Computed values

Crystal  Symmetry  Method  V/N [Å³/atom]  measured
orthorhombic BaHo2O5Zn  Pnma, orthorhombic  DFT (r2SCAN)  14  volume 13.85 Å³/atom (diffraction)
monoclinic O12Rb2Se4Zn3  P2_1/c, monoclinic  HSEsol  17  volume 17.32 Å³/atom (293 K, diffraction)
InBr3  C2/m  PET-MAD (a learned potential that was trained on r2SCAN), at its own relaxed structure and not DFT's  33  volume 30.33 Å³/atom (diffraction)
L12 Al3Sc  -  vdW-DF3-opt2  17  -